Simulation summary

1. MoWSe4, 2D sheet, -0.75% uniaxial strain in its plane, at right angles to a shortest lattice vector: GFN1-xTB (tight binding) (remark: without LO-TO splitting) ω_max(Γ) 310 cm-1
2. fluoroperovskite CaTlF3, on the lattice of CsCaF3: r2SCAN meta-GGA (remark: without LO-TO splitting) ω_max(Γ) 391 cm-1
3. VTa2N3 (space group P3, #143): MACE-MPA-0 (machine-learned potential) (remark: without LO-TO splitting) ω_max(Γ) 576 cm-1
4. GeC5 (space group P3m1, #156): DFT (PBEsol) (remark: without LO-TO splitting) ω_max(Γ) 1238 cm-1
5. InSb, +3% biaxial strain in the (001) plane: PET-OMat-S (machine-learned potential) (remark: without LO-TO splitting) ω_max(Γ) 157 cm-1 [lab value: unstrained InSb (F-43m): highest zone-centre phonon = 184.8 cm⁻¹]
6. ZnCoF4 (space group Cmmm): PET-OMat-S (machine-learned potential) (remark: without LO-TO splitting) ω_max(Γ) 484 cm-1
7. NiAg (space group R-3m), +1.5% uniaxial strain along [0001]: DFT (PBEsol) (remark: without LO-TO splitting) ω_max(Γ) 238 cm-1
8. Zn2CdMgO4 (space group Amm2, #38), -2.4% biaxial strain in the (001) plane: DFT (PBE) (remark: without LO-TO splitting) ω_max(Γ) 571 cm-1
9. LaIrSi3 (space group I4mm), -3% biaxial strain in the (001) plane: r2SCAN meta-GGA (remark: without LO-TO splitting) ω_max(Γ) 390 cm-1
10. HfTiSi2 (space group Pmmm, #47): PET-MAD-S 1.6 (machine-learned potential) (remark: without LO-TO splitting) ω_max(Γ) 360 cm-1
11. AlN (space group Fm-3m): PET-OMAD-S (machine-learned potential) (remark: without LO-TO splitting) ω_max(Γ) 452 cm-1 [lab value: AlN (F-43m): highest zone-centre phonon = 646 cm⁻¹ (film, infrared spectroscopic ellipsometry)]
12. AlYO3 (space group R32, #155): r2SCAN meta-GGA (remark: without LO-TO splitting) ω_max(Γ) 716 cm-1
13. Ga4TeSeS2 (space group P3m1, #156), +1% biaxial strain in the (0001) plane: rVV10 (remark: without LO-TO splitting) ω_max(Γ) 296 cm-1
14. NbHfN2 (space group P-6m2, #187): PET-OMAD-S (machine-learned potential) (remark: without LO-TO splitting) ω_max(Γ) 621 cm-1
15. ZnHgS2 (space group P3m1, #156), +1% biaxial strain in the (10-10) plane, other dimensions held: PET-OMAD-S+D3(BJ) (machine-learned potential) (remark: without LO-TO splitting) ω_max(Γ) 329 cm-1
16. wurtzite CdS (space group P63mc, #186), +3% uniaxial strain along [11-20]: AM05 (remark: without LO-TO splitting) ω_max(Γ) 289 cm-1 [lab value: CdS (F-43m): highest zone-centre phonon = 246 cm⁻¹ (film, 4.1 nm, 100 K, in situ resonant Raman)]
17. CdI2-type PtSe2, -4.5% biaxial strain in the (0001) plane: PBE+D3(BJ) (remark: without LO-TO splitting) ω_max(Γ) 227 cm-1
18. GaAl7As8 (space group P-4m2), +3% biaxial strain in the (001) plane, other dimensions held: DFT (PBEsol) (remark: without LO-TO splitting) ω_max(Γ) 357 cm-1
19. hexagonal CdSe: PET-MAD-S 1.6 (machine-learned potential) (remark: without LO-TO splitting) ω_max(Γ) 183 cm-1
20. AsSbSeTe2 (space group Cm): PET-OMat-S (machine-learned potential) (remark: doubtful: it relaxed to a cell whose proportions differ from the given one's by over 8%; without LO-TO splitting) ω_max(Γ) 210 cm-1
21. Al2PAs (space group R3m), -1.2% biaxial strain in the (11-20) plane: DFT (PBEsol) (remark: without LO-TO splitting) ω_max(Γ) 427 cm-1
22. Al3Ga3PSb5 (space group P3m1, #156): PET-OMAD-S (machine-learned potential) (remark: without LO-TO splitting) ω_max(Γ) 410 cm-1
23. ZrHfN2 (space group P4/mmm, #123): MACE-MPA-0 (machine-learned potential) (remark: without LO-TO splitting) ω_max(Γ) 455 cm-1
24. fluorite-type LuH2, -0.5% biaxial strain in the (111) plane: DFT (PBE) (remark: without LO-TO splitting) ω_max(Γ) 1190 cm-1 [lab value: unstrained LuH2 (Fm-3m): highest zone-centre phonon = 1200 cm⁻¹ (powder, Raman spectroscopy)]